{"compound": "TiPtIn", "space_group": "P-62m", "method": "WC", "near-Fermi-level density of states (DOS, window half-width ≈ 0.4 eV) [states/eV per atom]": 0.676, "spin polarization around the Fermi energy [%]": 9.52, "maximum local spin moment [Bohr magnetons]": 0.294}
{"compound": "Al1 Pd1 Ti1 (10-10) surface", "space_group": "P6_3/mmc", "system": "7.7 Å thick", "method": "r2SCAN meta-GGA", "mean nearest-neighbour distance [Å]": 2.528, "extent of the slab's atomic coordinates along the surface normal [Å]": 6.355, "minimum atomic pair distance r_min [Å]": 2.461}
{"compound": "Ag2 Au6 Zn3 (100) surface", "space_group": "C2/m", "system": "4.6 Å thick", "method": "r2SCAN meta-GGA", "surface energy γ [J m⁻²]": 0.98}
{"compound": "Cu4Zn2SiGeS8", "space_group": "C2", "method": "HSE06 hybrid DFT", "electron effective mass m* [m₀]": 0.29}
{"compound": "M-yttrium orthotantalate", "method": "OFR2", "calculated E_gap [eV]": 4.16, "experimental value": "optical gap 5.0 eV (single crystal, absorption edge from Tauc plots of polarized transmittance)"}
{"compound": "γ-salt of tartar", "system": "neutral potassium monovacancy (12-fold site), calculated in a cell of 24 atoms", "method": "r2SCAN meta-GGA", "mean outward relaxation of the nearest neighbours around the defect [Å]": 0.117, "maximum host-atom displacement Δr_max [Å]": 0.384}
{"compound": "Cu4 Pt3", "space_group": "R3m", "method": "MEAM (force field)", "lowest ω_opt(Γ) (< 0 if imaginary) [cm^-1]": 34.07}
{"compound": "Mg2Al3GaO8", "space_group": "R-3m", "method": "SG4", "relative permittivity ε_r (electronic contribution, averaged over directions)": 3.246, "n_avg (long-wavelength limit, mean over directions)": 1.802, "birefringence n_∥ − n_⊥ relative to the optic axis": 0.035}